Simulation summary

r2SCAN+rVV10 gives K7LiSi8 in Pa-3 a volume per atom of 29.8 A^3/atom.
r2SCAN+rVV10 predicts that Li5Ta24Se49 in Cm has a volume per atom of 21.9 A^3/atom.
r2SCAN meta-GGA gives h-indium manganite in P63cm a volume per atom of 11.5 A^3/atom.
r2SCAN meta-GGA gives TiV4O12 in R-3 a volume per atom of 15.5 A^3/atom.
r2SCAN meta-GGA gives Hf4TiN5 in I4/m a volume per atom of 11.3 A^3/atom.
r2SCAN meta-GGA gives Ti2ZnN in C2/m a volume per atom of 12.9 A^3/atom.
revTPSS gives Ni5B4 in P21/m a volume per atom of 8.1 A^3/atom.
HSE06 hybrid DFT gives Ca2Nd2Mn2O9 in P21/c a volume per atom of 11.9 A^3/atom.
r2SCAN meta-GGA predicts that VW2Mo2 in I4/mmm has a volume per atom of 15.2 A^3/atom.
r2SCAN+rVV10 gives ThFe2Si in Cmcm a volume per atom of 17.2 A^3/atom.
r2SCAN meta-GGA predicts that PaNi5 in F-43m has a volume per atom of 12.9 A^3/atom.
r2SCAN meta-GGA gives KMo14Se4 in P4/mmm a volume per atom of 18.3 A^3/atom.
r2SCAN meta-GGA gives InAl4N5 in P21 a volume per atom of 11.3 A^3/atom.
r2SCAN meta-GGA predicts that Mg2Fe3Ni9P7 in P-6 has a volume per atom of 11.9 A^3/atom.
r2SCAN+rVV10 predicts that Pb2Bi2Cu2O4TeSe in Pmma has a volume per atom of 18.7 A^3/atom.
r2SCAN meta-GGA predicts that KAlSi in P63/mmc has a volume per atom of 28.3 A^3/atom.
r2SCAN meta-GGA gives Ti3MoN4 in Pm-3m a volume per atom of 9.6 A^3/atom.
r2SCAN meta-GGA gives Mg2PtO4 in Imma a volume per atom of 11.0 A^3/atom.
r2SCAN meta-GGA gives Ti6IrPt6Ge2As5 in P1 a volume per atom of 18.2 A^3/atom.
r2SCAN meta-GGA predicts that erbium borate in R-3c has a volume per atom of 11.5 A^3/atom. Experiment gives ErBO3 (C2/c) a volume of 10.79 Å³/atom (293 K, diffraction).
r2SCAN meta-GGA predicts that Mg35Ir in P-6m2 has a volume per atom of 21.6 A^3/atom.
HSE06 hybrid DFT predicts that Cu2MgSiSe3S in Cm has a volume per atom of 21.4 A^3/atom.
r2SCAN meta-GGA gives K3Pd8Hg in P3m1 a volume per atom of 19.4 A^3/atom.
DFT (PBEsol) predicts that Ta4W4PtC4N3 in P-6m2 has a volume per atom of 11.2 A^3/atom.
r2SCAN meta-GGA gives Mg2AlB2 in Cmmm a volume per atom of 12.9 A^3/atom.
r2SCAN meta-GGA predicts that Pt2Au2Cd in R-3m has a volume per atom of 16.8 A^3/atom.
r2SCAN meta-GGA predicts that Ba4Cu5Ag in Amm2 has a volume per atom of 30.0 A^3/atom.
r2SCAN+rVV10 predicts that SnGe2O6 in P42/mnm has a volume per atom of 10.2 A^3/atom.
r2SCAN+rVV10 gives C15 LaIr2 a volume per atom of 18.8 A^3/atom. Measurements on it find a volume of 18.92 Å³/atom (diffraction).
r2SCAN meta-GGA predicts that Mn5GaB2 in I4/mcm has a volume per atom of 10.8 A^3/atom.
r2SCAN+rVV10 gives Zr6AuAl2 in P-62m a volume per atom of 21.1 A^3/atom.
r2SCANh gives Sr4RuO6 in R-3c a volume per atom of 14.7 A^3/atom.